r²SCAN predicts that lithium iron fluoride (LiFeF$_{6}$) [R$\bar{3}$] (+3.6% [0001]/[11$\bar{2}$0] shear strain) has a total magnetic moment per atom of 0.38 Bohr magnetons per atom.
vdW-DF-C09 gives VHf$_{2}$S$_{3}$Se$_{3}$ [P3m1] a total magnetic moment per atom of 0.12 Bohr magnetons per atom.
HSE predicts that L10 FePt [P4/mmm] has a total magnetic moment per atom of 1.82 Bohr magnetons per atom. Measurements on FePt (P4/mmm) find a net moment of 1.7 μB/atom.
GGA-PBEsol gives TaTiFe4 [F-43m] (on the lattice of HfTiFe4) a total magnetic moment per atom of 0.94 Bohr magnetons per atom.
r²SCAN gives wolframite-type nickel(II) molybdate [P2/c] (+2.4% [100] uniaxial strain, lateral dimensions fixed) (remark: not the ground state) a total magnetic moment per atom of 0.33 Bohr magnetons per atom.
LDA (VWN) predicts that BaMnAs [P4/nmm] has a total magnetic moment per atom of 0.62 Bohr magnetons per atom.
SCAN+rVV10 gives the Co-Ag-Ni-Ga compound CoAgNi$_{4}$Ga$_{2}$ [I4/mmm] a total magnetic moment per atom of 0.27 Bohr magnetons per atom.
r²SCAN+D3(BJ) gives V$_{2}$Ba$_{2}$Se$_{2}$OF$_{2}$ [I4/mmm] (+1.5% uniaxial deformation along [100]) (remark: not the ground state) a total magnetic moment per atom of 0.67 Bohr magnetons per atom.
OFR2 gives the Mn-Fe compound Mn$_{5}$Fe [Cmmm] (remark: doubtful) a total magnetic moment per atom of 0.03 Bohr magnetons per atom.
optB86b-vdW+U predicts that Fe$_{2}$Mn$_{2}$YGdSi$_{4}$ [C222] has a total magnetic moment per atom of 1.25 Bohr magnetons per atom.
HSE12s gives Hf2TiSb [P4/mmm] a total magnetic moment per atom of 0.53 Bohr magnetons per atom.
DFT-LDA gives barium copper gold oxide (Ba$_{2}$CuAuO$_{4}$) [P4/mmm] (-3% biaxial strain in (100), no Poisson relaxation) a total magnetic moment per atom of 0.00 Bohr magnetons per atom.
DFT-LDA predicts that the Ta-Mn-Ir-Rh compound Ta$_{2}$Mn$_{2}$Ir$_{3}$Rh [Fmmm] has a total magnetic moment per atom of 0.62 Bohr magnetons per atom.
r²SCAN predicts that the Ti-Ag compound TiAg [Pmma] (biaxially strained by -1.2% in the (010) plane) has a total magnetic moment per atom of 0.65 Bohr magnetons per atom.
GGA-PBEsol gives Mn$_{2}$SiSe$_{4}$ [Cmmm] a total magnetic moment per atom of 0.00 Bohr magnetons per atom.
r²SCAN+rVV10 predicts that the Co-Rh-Fe-Ga compound CoRh$_{3}$Fe$_{2}$Ga$_{2}$ [Fmmm] has a total magnetic moment per atom of 1.17 Bohr magnetons per atom.
optB88-vdW predicts that the Ni-Ag compound Ni$_{5}$Ag [P4/mmm] (in the unit cell of Ni$_{5}$Cu) has a total magnetic moment per atom of 0.44 Bohr magnetons per atom.
optB86b-vdW predicts that VCo [Pm-3m] has a total magnetic moment per atom of 0.92 Bohr magnetons per atom.
rVV10 gives zirconium titanium vanadium sulfide (ZrTiVS$_{6}$) [P3m1] a total magnetic moment per atom of 0.11 Bohr magnetons per atom.
TM predicts that MnGa [Cmcm] has a total magnetic moment per atom of 1.53 Bohr magnetons per atom.
sX-LDA gives gadolinium scandium carbide (Gd$_{3}$ScC) [Pm$\bar{3}$m] (in the unit cell of Gd$_{3}$ScO) (remark: doubtful) a total magnetic moment per atom of 5.13 Bohr magnetons per atom.
MGGAC predicts that Fe2RuIn3 [P4/mmm] has a total magnetic moment per atom of 0.80 Bohr magnetons per atom.
MS-PBEl predicts that the Pd-Mn compound PdMn$_{7}$ [Fm$\bar{3}$m] has a total magnetic moment per atom of 3.45 Bohr magnetons per atom.
optPBE-vdW gives the Hf-V-W compound Hf$_{2}$VW [Fm$\bar{3}$m] (in the unit cell of Nb$_{2}$VW) a total magnetic moment per atom of 0.56 Bohr magnetons per atom.
rVV10+SOC predicts that V$_{2}$ZrS$_{4}$Se$_{2}$ [P$\bar{3}$m1] (biaxially strained by -0.75% in the (0001) plane) has a total magnetic moment per atom of 0.23 Bohr magnetons per atom.
r²SCAN predicts that MnIr2 [Cmmm] (+3.6% uniaxial strain along [010]) (remark: doubtful: two programs disagree under PBEsol) has a total magnetic moment per atom of 0.94 Bohr magnetons per atom.
DFT-LDA gives the Ti-Pt-Co compound Ti$_{3}$PtCo$_{2}$ [P4/mmm] a total magnetic moment per atom of 0.00 Bohr magnetons per atom.
r²SCAN gives η-trimanganese dinitride (-2.4% uniaxial deformation along [001]) a total magnetic moment per atom of 0.00 Bohr magnetons per atom.
mBJ predicts that magnesium vanadium oxide (MgVO$_{2}$) [C2/m] (+2% uniaxial deformation along [100]) has a total magnetic moment per atom of 0.00 Bohr magnetons per atom.
r²SCAN gives VSe [P63/mmc] (-2.4% biaxial strain in the (0001) plane, other dimensions held) (remark: not the ground state) a total magnetic moment per atom of 1.49 Bohr magnetons per atom.
r²SCAN+rVV10 predicts that SrFeF6 [R-3] has a total magnetic moment per atom of 0.50 Bohr magnetons per atom.
GGA-PBEsol predicts that the Rh-Co-Ni compound Rh$_{2}$Co$_{3}$Ni [C2/m] (-1% uniaxial deformation along [001]) has a total magnetic moment per atom of 1.08 Bohr magnetons per atom.